Calculated properties

With DFT (PBE), we obtain for the (0001) surface of hexagonal Mn3Ga [P63/mmc] (6.3 Å film) (remark: not the ground state; doubtful: the cells may be in different spin or electronic states, so their differences needn't come from the stated change) a net magnetic moment μ of 0.82 μ_B/atom. Calculations on orthorhombic lithium magnesium vanadium oxide (LiMgVO$_4$) [Cmcm] with DFT (PBE) yield a calculated E$_g$ of 3.34 eV. As measured, LiMgVO4 (Cmcm) has a band gap of 3.43 eV (powder, UV-Vis diffuse reflectance). Calculations on tetragonal lithium iron arsenide (LiFeAs) [P4/nmm] with DFT (PBEsol) (remark: doubtful) yield a cell length a of 3.736 Å and a unit-cell edge length c of 6.054 Å. Experiment gives LiFeAs (P4/nmm) a = 3.77, c = 6.319 Å (single crystal, 90 K, single-crystal X-ray diffraction). Calculations on monoclinic copper indium aluminum oxide (Cu$_3$In$_2$AlO$_6$) [C2/m] with DFT-LDA (remark: doubtful: it includes the strain energy of another functional's geometry) yield a formation energy per atom of -1.59 eV/atom.